DFT results

As measured, K2Cr2O7 (C2/c) has a volume of 16.30 Å³/atom (293 K, diffraction). r2SCAN+U predicts that K2Cr2O7 (space group C2/c) has an average volume per atom of 16.1 Å^3/atom.
As measured, Nb2Ba3O8 (R-3m) has a volume of 17.29 Å³/atom (diffraction). DFT-r2SCAN predicts that palmierite-type Nb2Ba3O8 has an average volume per atom of 17.4 Å^3/atom.
DFT-PBE predicts that RbKSi2H6 (space group R3m) has an average volume per atom of 18.2 Å^3/atom.
DFT-PBE gives KNi3Sn5 (space group P6/mmm) an average volume per atom of 24.9 Å^3/atom.
r2SCAN+rVV10 gives YNaCl4 (space group P3) an average volume per atom of 21.7 Å^3/atom.
Experimentally, OsSi (P213) has a volume of 13.22 Å³/atom (diffraction). DFT-r2SCAN predicts that FeSi-type osmium monosilicide has an average volume per atom of 13.5 Å^3/atom.
r2SCAN+rVV10 predicts that Gd2GeI2 (space group P-3m1) has an average volume per atom of 33.4 Å^3/atom.
DFT-r2SCAN predicts that AlFe5Si4 (space group P2_12_12_1) has an average volume per atom of 11.2 Å^3/atom.
r2SCAN+rVV10 gives ordered TiTa0.5Nb0.5 (space group Immm) an average volume per atom of 17.6 Å^3/atom.
DFT-r2SCAN gives SrPdPb (space group Pnma) an average volume per atom of 26.1 Å^3/atom.
r2SCAN+rVV10 gives Cs2Cu(SH)S (space group C2/m) an average volume per atom of 27.9 Å^3/atom.
DFT-r2SCAN predicts that Co2LiSi2 (space group I4/mmm) has an average volume per atom of 13.3 Å^3/atom.
r2SCAN+rVV10 predicts that Sr2RhTaO6 (space group P21/c) has an average volume per atom of 12.4 Å^3/atom.
DFT-PBE predicts that PtTh (space group Pm-3m) has an average volume per atom of 23.9 Å^3/atom.
DFT-r2SCAN gives PdLuAs (space group P-62m) an average volume per atom of 18.4 Å^3/atom.
DFT-r2SCAN gives Fe2UAs2 (space group I4/mmm) an average volume per atom of 17.3 Å^3/atom.